Computed values

CuAl (space group R-3m) was studied in RPA@r²SCAN, where its structural energy difference relative to the Cmcm form equals 59.14 meV/atom.
Within DFT (PBEsol), WTa2 (space group P-1, No. 2) is found to have an atomic volume of 16.9 Å^3/atom.
NaIn2Br3 (space group Immm, No. 71) (Imm2 ordered phase) was studied in SevenNet-l3i5 (machine-learned potential), where its energy difference ΔE with respect to the Immm ordered configuration equals 0.000 meV/atom.
Within DFT (PBEsol), ZrVGe (space group I4/mmm, No. 139) is found to have a density of states N(E) averaged over approximately E_F ± 0.2 eV of 0.575 states/eV per atom.
Within PBEsol+DMFT, NbW3S3Se5 (space group P3m1, No. 156) is found to have a highest long-lived on-site d-electron moment in the paramagnetic (PM) phase of 0.221 Bohr magnetons, a max. d-shell μ_inst of 1.691 Bohr magnetons and a quasiparticle mass enhancement factor m*/m_b of 1.119.
Within DFT (PBEsol), Ba3As2S8 (space group P-3m1, No. 164) (ε_biax = +1.5% in the (0001) plane) is found to have an effective mass of electrons of 0.37 m0.
Within DFT (r2SCAN), LuSc5Se4P4 (space group P-1, No. 2) is found to have a density of states N(E) averaged over approximately E_F ± 0.4 eV of 0.409 states/eV per atom.
Within DFT (r2SCAN), TaTiSi (space group P4/nmm, No. 129) (in the ZrTiSi lattice) is found to have a mean nearest-neighbour (NN) spacing of 2.704 angstrom and a mean Ta-site bond distance (CN = 8) of 2.733 angstrom.
Ta2WCo9 (space group R3m, No. 160) was studied in DFT (PBEsol), where its atomic volume equals 11.4 Å^3/atom.
Within revPBE0, KNbSe2 (space group P63/mmc, No. 194) is found to have an atomic volume of 22.9 Å^3/atom. Experiment gives it a volume of 22.34 Å³/atom (diffraction).
Within DFT (PBEsol), tetragonal zircon BiVO4 (space group I41/amd) is found to have a bulk modulus of 122 GPa. When BiVO4 (C2/c) is measured, the bulk modulus is 150 GPa.
Within DFT (PBEsol), PbSn4Se5 (space group C2/m, No. 12) (ε_biax = -1.2% in the (001) plane) is found to have an atomic volume of 26.3 Å^3/atom.
Within revM11, InGaAl4Sb4As2 (space group Cm, No. 8) is found to have a computed energy band gap of 5.17 eV.
Within DFT (LDA), Ni8N (space group Fm-3m) (+1.5% uniaxial strain along [001]) is found to have a magnetic moment of 0.23 Bohr magnetons per atom.
Within DFT (PBEsol), NiPtBi3 (space group P21/m, No. 11) (+0.75% strain applied along the [001] axis) is found to have a density of states N(E) averaged over approximately E_F ± 0.2 eV of 0.503 states/eV per atom, an energy relative to the unstrained structure of 0.128 meV/atom and a stress along the uniaxial loading direction (positive for tension) of 0.387 GPa.
Ge2Bi2S5 (space group P-3m1) (P-3m1 order with 29% unlike pairs) was studied in rev-vdW-DF2, where its atomic volume equals 23.4 Å^3/atom.